{"compound": "La16Pd31B32C16Bi", "space_group": "I-42m", "method": "r²SCAN", "volume [Å³ per atom]": 13.6}
{"compound": "intermetallic Ba3IrAu", "space_group": "P21/m", "method": "r²SCAN", "volume [Å³ per atom]": 37.0}
{"compound": "In12Al4O24F", "space_group": "R-3", "system": "without spin polarization", "method": "r2SCAN+rVV10", "volume [Å³ per atom]": 11.6}
{"compound": "intermetallic AcCuGa6", "space_group": "P4/mmm", "method": "r²SCAN", "volume [Å³ per atom]": 19.2}
{"compound": "KBa3Mg8(PO4)8", "space_group": "P-1", "method": "r2SCAN0", "volume [Å³ per atom]": 15.2}
{"compound": "intermetallic TiV3", "space_group": "Immm", "method": "r²SCAN", "volume [Å³ per atom]": 14.8}
{"compound": "intermetallic V5Cr3", "space_group": "P4/mmm", "method": "r²SCAN", "volume [Å³ per atom]": 12.6}
{"compound": "Ni2CoTi3(PO4)6", "space_group": "R3", "method": "r2SCAN+U", "volume [Å³ per atom]": 12.0}
{"compound": "3R-Lu2CCl2", "method": "HSE06+D3", "volume [Å³ per atom]": 19.7}
{"compound": "sodium magnesium aluminum oxide (NaMg30AlO32)", "space_group": "P4/mmm", "method": "r²SCAN", "volume [Å³ per atom]": 9.3}
{"compound": "bismuth indium oxide (BiInO4)", "space_group": "Cmmm", "method": "r2SCAN+rVV10", "volume [Å³ per atom]": 13.3}
{"compound": "lanthanum lead arsenide (La5Pb2As)", "space_group": "Pbam", "system": "without spin polarization", "method": "r2SCAN+rVV10", "volume [Å³ per atom]": 33.2}
{"compound": "cryolite-type K3ErF6", "space_group": "P21/c", "method": "r²SCAN", "volume [Å³ per atom]": 18.2}
{"compound": "ZnAlSbTe", "space_group": "Pmn21", "method": "r2SCAN+rVV10", "volume [Å³ per atom]": 28.6}
{"compound": "copper cadmium vanadium oxide (CuCdVO4)", "space_group": "Cmcm", "method": "r2SCANh", "volume [Å³ per atom]": 12.4, "experiment": "volume 12.72 Å³/atom (diffraction)"}
{"compound": "Al2SeO6", "space_group": "P42/mnm", "method": "r²SCAN", "volume [Å³ per atom]": 8.9}
{"compound": "samarium palladium sulfide (SmPd3S4)", "space_group": "Pm-3n", "method": "r²SCAN", "volume [Å³ per atom]": 18.9}
{"compound": "copper cadmium oxide (Cu2CdO4)", "space_group": "I41/a", "method": "r²SCAN", "volume [Å³ per atom]": 10.7}
{"compound": "tin antimonide (SnSb3)", "space_group": "R3m", "method": "r2SCAN+rVV10", "volume [Å³ per atom]": 29.6}
{"compound": "β-GaS", "space_group": "P63/mmc", "method": "r²SCAN", "volume [Å³ per atom]": 22.6, "experiment": "volume 21.57 Å³/atom (diffraction)"}
{"compound": "paraelectric LiNbO3", "space_group": "R-3c", "method": "r²SCAN", "volume [Å³ per atom]": 10.6, "experiment": "volume 10.29 Å³/atom (diffraction)"}
{"compound": "intermetallic KNa2", "space_group": "Fd-3m", "method": "r2SCAN+rVV10", "volume [Å³ per atom]": 48.5, "experiment": "KNa2 (P63/mmc): volume 49.76 Å³/atom (diffraction)"}
{"compound": "MnTh4O4Se5", "space_group": "C2/m", "method": "r²SCAN", "volume [Å³ per atom]": 21.8}
{"compound": "strontium tin arsenide (Sr4SnAs4)", "space_group": "P-43n", "method": "r2SCAN+rVV10", "volume [Å³ per atom]": 30.6}
{"compound": "lead tin oxide (Pb2SnO4)", "space_group": "P42/mbc", "method": "r2SCAN+rVV10", "volume [Å³ per atom]": 17.3}
{"compound": "AgSbSe", "space_group": "Pnma", "method": "r²SCAN", "volume [Å³ per atom]": 29.5}
{"compound": "strontium cobalt nitride (SrCoN)", "space_group": "P42/mmc", "method": "r²SCAN", "volume [Å³ per atom]": 16.9}
{"compound": "thulium osmium silicide (TmOs2Si2)", "space_group": "I4/mmm", "method": "r²SCAN", "volume [Å³ per atom]": 16.4}
{"compound": "Nb6Ni6Zn", "space_group": "R-3m", "method": "r²SCAN", "volume [Å³ per atom]": 13.9}
{"compound": "Al16Sb15AsO48", "space_group": "R3", "method": "optB86b-vdW", "volume [Å³ per atom]": 14.0}
{"compound": "magnesium beryllium telluride (MgBe2Te3)", "space_group": "Cmc21", "method": "vdW-DF3-opt2", "volume [Å³ per atom]": 25.7}
{"compound": "erbium platinum sulfide (Er7PtS5)", "space_group": "Cmcm", "method": "r²SCAN", "volume [Å³ per atom]": 21.5}